compound & symmetry & case & method & remark & computed E$_g$ [eV] & measured \\
\hline
cubic barium disilicide (001) surface & - & 11.7 Å slab & sX-LDA & - & 0.00 & bulk BaSi2 (Pnma): band gap = 1.3 eV \\
CoSn$_4$ (001) surface & No. 142 & 17.3 Å slab & HSE & - & 0.00 & - \\
Pd5SnTe2 & I4/mmm & sheet, 1 layer & HSE06+D3(BJ) & - & 0.00 & - \\
MgZn$_2$Te$_3$ (110) surface & No. 36 & 12.8 Å slab & BLYP & - & 2.11 & - \\
PtNi$_2$CuAl$_4$ & No. 99 & - & HSE & - & 0.00 & - \\
Ba$_2$CaGeTe$_4$ & No. 10 & - & PBE0-1/3 & - & 3.36 & - \\
GaSiSn$_2$Bi$_2$ & No. 6 & - & HSE & - & 0.00 & - \\
CaHgO$_2$ (11$\bar{2}$0) surface & No. 166 & 7.1 Å slab & HSE12 & - & 4.43 & - \\
Co2Pt4CuAl & Cm & (010) surface, 5.4 Å film & HSE & - & 0.00 & - \\
IrNi6Ag & P4/mmm & - & HSE & - & 0.00 & - \\
Nb$_3$VTe$_8$ & No. 166 & isolated sheet, number of layers: 1 & rVV10 & not the ground state & 0.00 & - \\
GeI2 & P63mc & sheet, 1 layer & HSE & - & 2.80 & bulk GeI2 (P-3m1): band gap = 2.59 eV (optical measurement) \\
USi$_3$ (uranium trisilicide) & No. 221 & - & HSEsol & - & 0.00 & band gap = 0 eV (cubic, metallic, no gap) \\
Co$_2$NiAl$_3$ & No. 123 & - & DFT-LDA & - & 0.00 & - \\
Na2CrO4 & I-42m & (100) surface, 11.0 Å film & HSE12s & - & 4.61 & - \\
Rb$_4$GaI$_5$ (100) surface & No. 79 & 5.6 Å slab & WC & - & 2.90 & - \\